Computed values

We ran PET-OMat-S (machine-learned potential) on IrCu4Ag4 (space group I4/mmm) and found that its formation energy from the elements is 0.21 eV atom⁻¹.
When tetragonal Ge1 Pb3 S2 Se1 Te1 (space group I4mm) is calculated with PET-MAD-S 1.6 (machine-learned potential), the formation energy from the elements is -0.47 eV atom⁻¹.
When tetragonal Ca1 La2 Nb2 O9 (space group I4/mmm) is calculated with DFT-r2SCAN, the formation energy from the elements is -3.38 eV atom⁻¹.
In the lab, Co2 Fe1 Ge1 (Fm-3m) shows a formation enthalpy of -46 kJ/mol (give or take 0.022, at 298 K, by direct synthesis calorimetry). We ran DFT-r2SCAN on tetragonal Co2 Fe1 Ge1 (space group P4/mmm) (remark: doubtful: it includes the strain energy of another functional's geometry) and found that its formation energy from the elements is -0.17 eV atom⁻¹.
We ran DFT-PBEsol on tetragonal In2 S1 Sn1 (space group I-42d) and found that its formation energy from the elements is -0.18 eV atom⁻¹.
We ran DFT-r2SCAN on CaMgNiGa2 (space group P4/mmm) (remark: doubtful: it includes the strain energy of another functional's geometry) and found that its formation energy from the elements is -0.30 eV atom⁻¹.
When rhombohedral S6 Sn2 V1 (space group R-3) is calculated with MS1 (remark: doubtful: it includes the strain energy of another functional's geometry), the formation energy from the elements is -0.46 eV atom⁻¹.
When trigonal Cl4 Sb4 Se3 Te1 (space group P3m1) is calculated with DFT (LDA), the formation energy from the elements is -0.58 eV atom⁻¹.
When trigonal Al1 As1 In2 P2 (space group P3m1) is calculated with DFT-PBEsol, the formation energy from the elements is -0.28 eV atom⁻¹.
When cubic In1 Y2 Zn1 (space group Fm-3m) is calculated with DFT-HSE06 (remark: doubtful: it includes the strain energy of another functional's geometry), the formation energy from the elements is -0.51 eV atom⁻¹.
We ran DFT-r2SCAN on orthorhombic Ni1 Si4 Ta2 Ti1 (space group Pmm2) (remark: doubtful: it relaxed to a cell whose proportions differ from the given one's by over 8%) and found that its formation energy from the elements is -0.30 eV atom⁻¹.
We ran revTPSS on orthorhombic Ge4 Po1 S1 Te2 (space group Fmm2) (remark: doubtful: it includes the strain energy of another functional's geometry) and found that its formation energy from the elements is -0.08 eV atom⁻¹.
When trigonal Al3 Rh2 Ru1 (space group P-3m1) is calculated with r2SCAN+rVV10, the formation energy from the elements is -1.06 eV atom⁻¹.
We ran DFT-r2SCAN on Ca4Bi2O (space group I4/mmm) and found that its formation energy from the elements is -1.74 eV atom⁻¹.
When orthorhombic Ge1 Sc2 Se1 (space group Cmcm) is calculated with PET-MAD-S 1.6 (machine-learned potential), the formation energy from the elements is -1.39 eV atom⁻¹.
When Hf6WSi (space group Pm-3) is calculated with BEEF-vdW, the formation energy from the elements is 0.00 eV atom⁻¹.
We ran DFT-r2SCAN on tetragonal ordered Mg0.25Cd0.25Zn0.25Hg0.25S (space group I-4) and found that its formation energy from the elements is -0.90 eV atom⁻¹.
When wurtzite SnC is calculated with PET-MAD-S 1.6 (machine-learned potential), the formation energy from the elements is 0.73 eV atom⁻¹.
We ran MACE-MPA-0 (machine-learned potential) on orthorhombic Fe5 Pd4 Ru1 (space group Cmmm) and found that its formation energy from the elements is 0.02 eV atom⁻¹.
When CuInGa4Se8 (space group P-42m) is calculated with PET-OMAD-S (machine-learned potential), the formation energy from the elements is -0.52 eV atom⁻¹.
We ran DFT-r2SCAN on monoclinic ordered Sc0.3In0.1Ga0.2Al0.4N (space group C2) and found that its formation energy from the elements is -1.31 eV atom⁻¹.
We ran RPA@r2SCAN on monoclinic Al1 O8 Ta2 Y1 (space group P2) and found that its formation energy from the elements is -3.29 eV atom⁻¹.
When monoclinic C10H16N2O3Te4 (space group C2/c) is calculated with SCAN+rVV10, the formation energy from the elements is -0.06 eV atom⁻¹.
We ran DFT-HSE06 on hexagonal Al1 O1 Zr2 (space group P63/mmc) and found that its formation energy from the elements is -1.48 eV atom⁻¹.